DFT results

At the r²SCAN level, D023 HfAl3 (I4/mmm) shows a ρ of 6.39 g/cm^3, a signed distance to the hull of all other phases (positive above) of -55 meV atom⁻¹, a cohesion energy of 4.72 eV atom⁻¹ and a DOS at the Fermi level of 0.27 per eV per atom. Experimentally, HfAl3 (I4/mmm) has a density of 6.31 g/cm³ (X-ray).
According to r²SCAN, iridium(IV) selenide (C2/m) has an atomic volume of 20 Å^3/atom. Experiment gives IrSe2 (Pnma) a volume of 19.35 Å³/atom (diffraction).
At the r²SCAN+rVV10 level, the (20-1) surface of WS3 (P21/m) shows a specific surface energy of 0.2 J m-2.
At the r²SCAN level, neodymium dititanate (Fd-3m) (remark: 4f moments left out) shows a magnetic moment per atom of 0.0 μ_B/atom.